DFT results

| Crystal | Case | measured | Theory | Magnetic moment per atom [μB/atom] |
|---|---|---|---|---|
| kagome FeGe | -3.6% uniaxial strain along [1-100] | unstrained FeGe (cubic B20, P213): saturation moment per atom = 0.5 μB | WC | 0.7 |